First-principles data

When AgAuNiSn in P3m1 (at 10 GPa) is calculated with LDA (remark: doubtful), the mean carrier speed at the Fermi energy is 5.998 10⁵ m/s. We ran optPBE-vdW on rhombohedral KNbO<sub>3</sub> in R3m, No. 160 and found that its V/N is 13.4 Å³ per atom. In experiments on KNbO3 (P4mm), the volume is 12.98 Å³/atom (diffraction). We ran rev-vdW-DF2 on AsCl<sub>2</sub>F in Cm, No. 8 and found that its V/N is 25.1 Å³ per atom. When Cu<sub>2</sub>NaS<sub>4</sub>Sb in I-42m, No. 121 is calculated with r2SCAN, the formation energy per atom is -0.50 eV per atom. We ran PBEsol on In<sub>2</sub>S<sub>3</sub> in Cc, No. 9 (uniaxially strained by -4.5% along [010]) and found that its harmonic mean of the directional hole effective masses is 0.992 m_e, its strain energy per atom is 3.906 meV atom⁻¹ and its σ (uniaxial, tension positive) is -0.998 GPa. We ran PET-MAD-S 1.6 (machine-learned potential) on SnGe4Si7 in P3m1 and found that its Hill-averaged shear modulus G<sub>H</sub> is 44.81 GPa, its Hill-averaged Young's modulus is 112.2 GPa, its elastic stiffness coefficient c<sub>11</sub> is 140.3 GPa, its elastic stiffness coefficient c<sub>12</sub> is 45.88 GPa, its elastic stiffness coefficient c<sub>13</sub> is 37.69 GPa and its elastic stiffness coefficient c<sub>33</sub> is 155.2 GPa. When Ba<sub>3</sub>CoCu<sub>2</sub>La<sub>6</sub> in P-31m, No. 162 (P-31m-ordered, unlike-pair fraction 33%) is calculated with HSE06 (remark: doubtful: it includes the strain energy of another functional's geometry), the formation energy per atom is 0.11 eV per atom. When Ga<sub>4</sub>Ge<sub>4</sub>STe<sub>3</sub> in Pm, No. 6 is calculated with r²SCAN+D3(BJ), the electron band mass is 0.16 m_e. We ran PBEsol on CoSi<sub>2</sub>Y in Cmcm, No. 63 and found that its V/N is 15.8 Å³ per atom. We ran PBEsol on HfMoNb in I4mm, No. 107 and found that its V/N is 17.8 Å³ per atom. When AsMoPTa in Imm2, No. 44 is calculated with PET-OMat-S (machine-learned potential) (remark: without LO-TO splitting), the highest optical phonon frequency at Γ is 368 cm-1. We ran PET-OMat-S+D3(BJ) (machine-learned potential) on Hg<sub>3</sub>Se<sub>3</sub>TeZn in Cm, No. 8 and found that its V/N is 29.1 Å³ per atom. When AsGa<sub>5</sub>P<sub>2</sub>Sb<sub>2</sub> in Imm2, No. 44 is calculated with r2SCAN, the bulk modulus B is 68 GPa. When MgPbZn2Se2S2 in Cm is calculated with HISS+SOC, the theoretical band-gap energy is 1.98 eV. When Co<sub>5</sub>Ge<sub>3</sub> in Cmmm, No. 65 (+2.4% (010) biaxial strain, out-of-plane dimension fixed) is calculated with GAM, the magnetization M is 0.28 μB per atom. When InMgRu in Amm2, No. 38 ((001) biaxial strain, ε = -1.2%) is calculated with PBEsol, the strain energy per atom is 3.626 meV atom⁻¹ and the avg. in-plane stress (+ = tension) is -2.885 GPa. We ran HISS on CuIrZn<sub>6</sub> in Pmm2, No. 25 and found that its V/N is 13.7 Å³ per atom. We ran PBEsol on V2MoGe2Si4 in C2 (at 6 GPa) and found that its optical reflectance for 589 nm light is 50.13 %, its 589 nm refractive index is 4.488, its 193 nm refractive index is 1.946 and its imaginary refractive index (193 nm) is 3.785. We ran HSE06 on Ti2SiMoC4 in P3m1 and found that its density of states within about 0.2 eV of the Fermi energy is 0.212 states/eV per atom. When C14H12N2O4 in P-1 (at 6 GPa) is calculated with HSE06+D3(BJ) (remark: doubtful), the electron band mass is 3.24 m_e. When Ca<sub>2</sub>Ga<sub>4</sub>Li<sub>3</sub>Ni in P-4m2, No. 115 is calculated with r2SCAN, the formation energy per atom is -0.30 eV per atom. When Au<sub>3</sub>KLiNaP<sub>2</sub> in R3m, No. 160 is calculated with HSE06, the theoretical direct band gap is 0.937 eV and the median photon energy of the optical transitions is 2.361 eV. We ran PBEsol on ZnS in P42/mnm and found that its theoretical band-gap energy is 2.24 eV. In the lab, ZnS (phase not stated) shows a band gap of 3.6 eV (bulk). We ran PBEsol on AlNiSn in F-43m, No. 216 and found that its theoretical band-gap energy is 0.00 eV. We ran HSE06 on Cd<sub>7</sub>S<sub>5</sub>Se<sub>2</sub> in C2/m, No. 12 (remark: doubtful) and found that its theoretical direct band gap is 1.060 eV. When VCl3 in R-3 is calculated with LDA, the magnetization M is 0.50 μB per atom. We ran rev-vdW-DF2 on Hf<sub>3</sub>S<sub>2</sub>Te<sub>4</sub> in P3m1, No. 156 and found that its density of states within about 0.2 eV of the Fermi energy is 0.240 states/eV per atom. We ran r2SCAN on C<sub>5</sub>HfTi<sub>3</sub>W in R3m, No. 160 (pressurized to 2 GPa) and found that its V/N is 10.6 Å³ per atom. When Cs<sub>6</sub>F<sub>2</sub>O<sub>8</sub>STe in F-43m, No. 216 (+3% (111) biaxial strain, out-of-plane dimension fixed) is calculated with r2SCAN (remark: doubtful), the harmonic mean of the directional hole effective masses is 5.019 m_e. We ran r2SCAN on CTa<sub>2</sub>Zn<sub>2</sub> in R-3m, No. 166 and found that its density of states within about 0.2 eV of the Fermi energy is 0.375 states/eV per atom, its Hill-averaged shear modulus G<sub>H</sub> is 35.70 GPa, its Hill-averaged Young's modulus is 98.90 GPa, its elastic stiffness coefficient c<sub>11</sub> is 264.2 GPa, its elastic stiffness coefficient c<sub>12</sub> is 143.7 GPa and its elastic stiffness coefficient c<sub>13</sub> is 70.47 GPa. When BiSbW in C2/m, No. 12 is calculated with HSE06, the density of states within about 0.2 eV of the Fermi energy is 0.354 states/eV per atom. We ran PBEsol on B<sub>2</sub>Fe<sub>5</sub>Si in I4/mcm, No. 140 (pressurized to 3 GPa) and found that its density of states within about 0.4 eV of the Fermi energy is 0.912 states/eV per atom, its spin polarisation near the Fermi level is -40.05 % and its largest atomic spin magnetic moment is 1.865 Bohr magnetons.